Calculated properties

According to GLLB-SC, zinc-blende indium(III) phosphide in F-43m, No. 216 (-1% (001) biaxial strain) has a calculated bandgap of 1.5 eV. In the lab, InP (F-43m) shows a band gap of 1.3 eV (p-type).

At the GGA-PBEsol level, AlB2-type yttrium diboride (+0.75% (10-10) biaxial strain) shows a lattice constant c of 3.850 Å, a volumetric mass density of 5.109 g cm⁻³, an avg. NN distance r_NN of 2.152 Å, a min. B–1NN distance of 1.880 Å, a first-shell B bond distance (max.) of 1.903 Å and a strain along the (10-10) plane normal of -0.261 %. As measured, unstrained YB2 (AlB2 type, P6/mmm) has a density of 5.05 g/cm³ (calculated from lattice parameters). As measured, unstrained YB2 (P6/mmm) has a = 3.304, c = 3.846 Å (diffraction).

At the PET-MAD-S 1.6 (machine-learned potential) level, fluorite cadmium(II) fluoride in Fm-3m, No. 225 (-2% [001] uniaxial strain) shows a mean atomic volume of 13 Å³ per atom. Measurements on unstrained CdF2 (Fm-3m) find a volume of 13.03 Å³/atom (diffraction).

According to GLLB-SC, marcasite-type FeSe2 in Pnnm (+2% uniaxial strain along [001], other dimensions held) has a calculated E_g (direct) of 1.576 eV.

According to MACE-MPA-0 (machine-learned potential), Al1 C1 Nb1 W1 in P6_3mc, No. 186 has a lowest q = 0 optical phonon frequency ν_opt (minus sign if imaginary) of 62.65 cm⁻¹.

At the GGA-PBE level, alpha-calcium metal (+2% (111) biaxial strain) shows an average DOS within approximately ±0.2 eV of the Fermi level of 1.188 states/eV per atom, a mean magnitude of the group velocity on the Fermi surface of 4.237 10⁵ m/s, an ω_p ∥ c of 4.013 eV, a ρ × λ (directional average) of 12.17 10⁻¹⁶ Ω m², a (ρλ)_ab of 11.13 10⁻¹⁶ Ω m² and a ρλ figure of merit for c-axis transport of 14.95 10⁻¹⁶ Ω m².

At the GGA-PBEsol level, lanthanum sesquiselenide in P-3m1, No. 164 shows a calculated bandgap of 1.7 eV. In experiments on La2Se3 (I-43d), the band gap is 2.3 eV.

At the GGA-PBE level, cubic calcium difluoride shows a mean atomic volume of 14 Å³ per atom. In experiments on it, the volume is 13.58 Å³/atom (diffraction).

At the HSE06@PBE level, cubic strontium difluoride (-0.8% (001) biaxial strain) shows a calculated bandgap of 9.1 eV.

According to MACE-MPA-0 (machine-learned potential), CrB-type niobium monoboride in Cmcm, No. 63 has a mean atomic volume of 12 Å³ per atom. In the lab, it shows a volume of 11.39 Å³/atom (diffraction).

According to PET-OMat-S (machine-learned potential), Cu1 In1 Pd2 in P3m1, No. 156 has a mean atomic volume of 16 Å³ per atom.

At the PET-OMAD-S (machine-learned potential) level, Br3 Cs4 I1 in Im-3m, No. 229 shows a v_t (polycrystal) of 1.346 km/s and a Debye temperature from elastic constants of 130.0 K.

According to DFT-LDA, stishovite (silicon dioxide) (P = 4 GPa) has a m_e* of 0.48 mₑ. In the lab, SiO2 (amorphous) shows an electron mass of 0.5 m_e (film, tunnelling effective mass, thermally grown thin oxide, Fowler-Nordheim tunnelling).

At the PBE+D4 level, magnesite (magnesium carbonate) (-1% (0001) biaxial strain) shows a mean atomic volume of 10 Å³ per atom. In the lab, unstrained MgCO3 (R-3c) shows a volume of 9.30 Å³/atom (diffraction).

At the optB88-vdW level, MgZnO2 in P-6m2 (-2% biaxial strain in the (0001) plane) shows a calculated bandgap of 1.5 eV. When Mg0.5Zn0.5O (alloy) is measured, the band gap is 4.5 eV (film).

According to rSCAN, NaBiSe2 in R-3m (remark: doubtful) has a direction-averaged hole mass m_h (harmonic mean) of 0.698 mₑ.